HgZnTe2 [P3m1] / r²SCANh / calculated minimum direct energy gap: 0.945 eV
ordered Ga0.25Al0.75N [Cm], -2.25% biaxial strain parallel to (001), zero out-of-plane strain / HSE06@PBE / calculated band gap: 5.2 eV; vs experiment: Ga0.25Al0.75N (alloy, wurtzite, P63mc): band gap 5.25 eV (film, 300 K, deep-UV photoluminescence)
Sc2TaNbN4 [P3m1], +2.4% biaxial strain in the (11-20) plane / GGA-PBE / lattice parameter along the a axis: 3.134 angstrom / c: 21.75 angstrom / ρ_calc: 7.679 g/cm3 / mean nearest-neighbor separation: 2.219 angstrom / shortest Sc–neighbor distance in the first coordination shell: 2.209 angstrom / longest Sc–X distance (X = first-shell neighbor): 2.323 angstrom
ordered Cd0.5Zn0.5Mn2O4 [F222] / GGA-PBEsol / hole eff. mass (directional harmonic avg.): 2.216 m₀ / largest on-site spin moment: 3.049 Bohr magnetons
ordered WS0.25Te1.75 [Pm] / rev-vdW-DF2 / hole eff. mass (directional harmonic avg.): 1.887 m₀
inverse perovskite Ba3PbO [Pm-3m], -2.4% biaxial strain in the (001) plane, other dimensions held / r²SCAN+D3(BJ) / elastic strain energy: 13.34 meV atom⁻¹ / mean biaxial stress (tension positive): -2.724 GPa
Ga2NP [P-4m2] / GGA-PBE / elastic modulus C44: 80.85 GPa
Zr3Co2Ni2Si5 [Pmm2] / GGA-PBE / mean atomic volume: 16 Å3/atom
ordered NiSi0.75Ge0.25 [Pm], -3.6% biaxial strain parallel to (010), zero out-of-plane strain / GGA-PBEsol / electronic density of states near the Fermi level (within about 0.2 eV): 0.230 states/eV per atom / mean biaxial stress (tension positive): -15.20 GPa
cubic perovskite KCdF3 / PBE0 / calculated band gap: 5.7 eV
K2AgMnF6 [Fm-3m] / GGA-PBEsol / electronic density of states near the Fermi level (within about 0.2 eV): 0.198 states/eV per atom / DOS spin polarization near EF: 100 % / largest on-site spin moment: 3.749 Bohr magnetons
ordered PbHf0.5Ti0.5O3 [P4/mmm], under 9 GPa pressure / r²SCAN / lattice parameter along the a axis: 3.994 angstrom / c: 7.907 angstrom / ρ_calc: 9.698 g/cm3 / mean nearest-neighbor separation: 2.115 angstrom / shortest Ti–neighbor distance in the first coordination shell: 1.889 angstrom / longest Ti–X distance (X = first-shell neighbor): 1.997 angstrom
MnSe [Fm-3m] / GGA-PBE (remark: not the ground state) / mean atomic volume: 20 Å3/atom; vs experiment: volume 20.66 Å³/atom (diffraction)
ordered In0.25Ga0.75Se [Cm], +2.25% [100] uniaxial strain, lateral dimensions fixed / HSE06@PBE / calculated minimum direct energy gap: 1.367 eV
AgCd2FeO4 [P2/m] / GGA-PBEsol / net spin moment: 0.5 μB per atom
NiMn3Te4 [C2/m] / LDA / E_form: 0.0 eV per atom